Computed values

Crystal	Space group	Case	Functional	Remark	Result	experimental value
CaLaY2Te4	P2/m	-	PET-OMAD-S (machine-learned potential)	-	volume 29.7 Å³/atom	-
BiSbOS2	Cmc21	-	WC	doubtful: it includes the strain energy of another functional's geometry	enthalpy of formation -0.62 eV atom⁻¹	-
AsPPo3	No. 13	+2.25% biaxial strain parallel to (100)	LDA	-	computed electronic band gap 0.00 eV	-
O2Sr	No. 15	+0.75% [010]/[001] shear strain	M06-SX	doubtful: the differences between the cells may be largely numerical noise or rounding	orientationally averaged effective hole mass (harmonic average) 1.579 mₑ	-
La3Te4	No. 166	constrained to the La3Se4 lattice	r²SCAN+rVV10	-	B_0 80 GPa	unstrained La3Te4 (I-43d): bulk modulus 50 GPa (experimental value quoted in Table 1)
Al3As2In3Sb4	No. 156	constrained to the Ga3Al3As2Sb4 lattice	PET-OMAD-S (machine-learned potential)	-	VRH shear modulus G 22.36 GPa; VRH-averaged elastic modulus E 61.17 GPa; C11 107.3 GPa; C12 65.99 GPa; C13 54.01 GPa; C33 132.5 GPa	-
CN	No. 58	-	rSCAN	-	orientationally averaged effective hole mass (harmonic average) 0.592 mₑ	-
Br2F4K2Zr	No. 139	-	GGA-PBEsol	-	volume 24.2 Å³/atom	-
InIr7	No. 225	-	LDA	doubtful	N(E) within ~0.2 eV of E_F 0.746 states/eV per atom	-
BaO3Ti	No. 221	12 GPa	HSEsol	-	computed electronic band gap 3.25 eV	BaO3Ti (Pm-3m) at ambient pressure: band gap 3.41 eV (thermal gap from high-temperature equilibrium conductivity (above 600 C), conductivity minimum vs PO2)
CaCuF6	No. 12	-	GGA-PBEsol	-	volume 11.7 Å³/atom	-
CuCoPtPd	Pmmm	-	GGA-PBEsol	-	enthalpy of formation 0.00 eV atom⁻¹	-
AuCa2ClO2	No. 166	+2% biaxial strain parallel to (0001)	rSCAN	doubtful	orientationally averaged effective hole mass (harmonic average) 7.072 mₑ	-
AsGa2InNP	No. 6	ordered, space group Pm, 56% unlike pairs	MACE-MPA-0 (machine-learned potential)	-	enthalpy of formation -0.20 eV atom⁻¹	-
CuPTe3	No. 36	-	HSE	-	computed electronic band gap 0.00 eV	-
AsBaRb	No. 189	constrained to the KBaAs lattice	HSE	-	computed minimum vertical band gap 0.942 eV	-
SnTi2	No. 194	-	GGA-PBEsol	-	computed electronic band gap 0.00 eV	-
Cs3O4RbRh	No. 8	+1.8% [010]/[100] shear strain	r²SCAN	-	largest on-site spin moment 1.625 μB; energy difference ΔE with respect to the unstrained lattice 0.271 meV atom⁻¹; shear stress component 0.198 GPa	-
MgMn4S3Se2	No. 160	constrained to the MgCd4S3Se2 lattice	HSE12	-	net spin moment 2.00 μ_B/atom	-
Heusler Co2FeSi	-	-	LDA	-	net spin moment 1.19 μ_B/atom	saturation moment per atom 1.5 μB (L2_1 Heusler)
Fe2GaInRu4	No. 123	-	GGA-PBEsol	-	volumetric mass density 10.62 g/cm³; mean distance to the closest neighbouring atom 2.584 Å; a-axis lattice constant 4.237 Å; lattice constant c 6.103 Å; average Ru-site bond length (13 nearest neighbors) 2.749 Å	-
ClI2Na3	No. 44	-	evGW@r²SCAN	-	computed electronic band gap 7.07 eV	-
VB3	R-3m	-0.8% uniaxial strain along [1-100]	PET-MAD-S 1.6 (machine-learned potential)	-	volume 7.7 Å³/atom	-
GeRh8	No. 139	+3% biaxial strain parallel to (110)	CHGNet 0.3.0 (machine-learned potential)	-	volume 14.4 Å³/atom	-
IrPd3	No. 221	-	PBEsol+DMFT	-	largest persistent d-electron local moment in the paramagnet 0.046 μB; maximum equal-time d-shell moment 0.765 μB; quasiparticle mass enhancement 1.056	-
PSSc4SeTe	No. 10	-	GGA-PBEsol	-	enthalpy of formation -1.65 eV atom⁻¹	-
Li3AgLu4Te8	P-3m1	-	r²SCAN	-	median photon energy of the optical transitions 4.514 eV	-
BaBiSe2F	P4/nmm	+1.5% uniaxial strain along [110]	r²SCAN	-	energy difference ΔE with respect to the unstrained lattice 1.456 meV atom⁻¹; uniaxial stress (+ tensile, − compressive) 1.198 GPa	-
D022-type AlNi3	-	-	SCAN	doubtful: it includes the strain energy of another functional's geometry	enthalpy of formation -0.43 eV atom⁻¹	AlNi3 (Pm-3m): formation enthalpy -150.8 kJ/mol (298 K)
CuO3Pr	No. 167	+1.12% [11-20]/[0001] shear strain	GGA-PBEsol	-	N(E) within ~0.2 eV of E_F 1.583 states/eV per atom; spin polarization ratio near the Fermi energy 75.09 %; largest on-site spin moment 1.504 μB; energy difference ΔE with respect to the unstrained lattice 0.238 meV atom⁻¹; shear stress component 0.615 GPa	-
Au3CsRb2Sb2	No. 166	constrained to the CsK2Au3Sb2 lattice	r²SCAN	-	median photon energy of the optical transitions 3.149 eV	-
CdPtSn	No. 216	constrained to the MgPtSn lattice	AM05	-	N(E) within ~0.2 eV of E_F 0.386 states/eV per atom; mean magnitude of the group velocity on the Fermi surface 10.87 10⁵ m/s	-